{"compound": "trigonal Ge1 Mg2 O4", "space_group": "P-3m1", "system": "uniaxial strain ∥ [11-20]: -1.6%", "method": "PET-MAD-S 1.6+D3(BJ) (machine-learned potential)", "cell volume per atom [Å^3/atom]": 11, "experimental value": "unstrained Ge1 Mg2 O4 (Fd-3m): volume 10.01 Å³/atom (diffraction)"}
{"compound": "Se1 Sn1 Te1", "system": "nanosheet", "method": "PBEsol", "N(E) within ~0.2 eV of EF [states/eV per atom]": 0.625}
{"compound": "trigonal Ag5 Al5 Cu2", "space_group": "P3m1", "system": "+3% [1-100]/[11-20] shear strain", "method": "rev-vdW-DF2", "tangential stress [GPa]": 0.190}
{"compound": "orthorhombic Be1 Cd3 S2 Se2", "space_group": "Cmm2", "method": "PBEsol", "lowest zone-centre optic mode frequency (negative when imaginary) [cm^-1]": 47.39}
{"compound": "monoclinic ordered Ge1.5Si1.5N4", "space_group": "C2", "system": "uniaxial strain ∥ [100]: +2.4%", "method": "PBE", "a-axis lattice constant [Å]": 9.657, "length of lattice vector b [Å]": 6.601, "unit-cell parameter c [Å]": 6.703, "volumetric mass density [g/cm3]": 4.558, "mean nearest-neighbor separation [Å]": 1.778, "min. Ge–1NN distance [Å]": 1.849}
{"compound": "orthorhombic C1 Hf2 N2 Zr1", "space_group": "Imm2", "method": "PBE", "cell volume per atom [Å^3/atom]": 12}
{"compound": "HfZrS4", "space_group": "Pc", "method": "PET-OMat-S (machine-learned potential)", "cell volume per atom [Å^3/atom]": 20}
{"compound": "antiferrodistortive SrTiO3", "system": "uniaxial strain ∥ [001]: -1%", "method": "rigid-ion Morse (force field)", "remark": "doubtful", "cell volume per atom [Å^3/atom]": 12, "experimental value": "unstrained SrTiO3 (I4/mcm): volume 11.84 Å³/atom (diffraction)"}
{"compound": "InNO4", "space_group": "P3221", "system": "-3% uniaxial strain along [11-20]", "method": "PBE", "a-axis lattice constant [Å]": 4.426, "unit-cell parameter c [Å]": 11.12, "volumetric mass density [g/cm3]": 5.190, "mean nearest-neighbor separation [Å]": 1.518, "min. N–1NN distance [Å]": 1.376, "distance from N to its farthest first-shell neighbor [Å]": 1.396}
{"compound": "RbFeMo2O8", "space_group": "P-3m1", "method": "PBE+U", "cell volume per atom [Å^3/atom]": 19}
{"compound": "trigonal Ba2 Hf1 S6 V1", "space_group": "P-3m1", "method": "PBEsol", "volumetric mass density [g/cm3]": 5.133, "mean nearest-neighbor separation [Å]": 2.584, "a-axis lattice constant [Å]": 6.710, "unit-cell parameter c [Å]": 5.778, "mean distance between the hafnium site and the 6 closest atoms [Å]": 2.502}
{"compound": "hexagonal C1 Si1", "space_group": "P-6m2", "method": "PBE", "N(E) within ~0.2 eV of EF [states/eV per atom]": 0.287, "average vF [10⁵ m/s]": 10.78, "relative energy vs. the P3m1 polymorph [meV/atom]": 1296}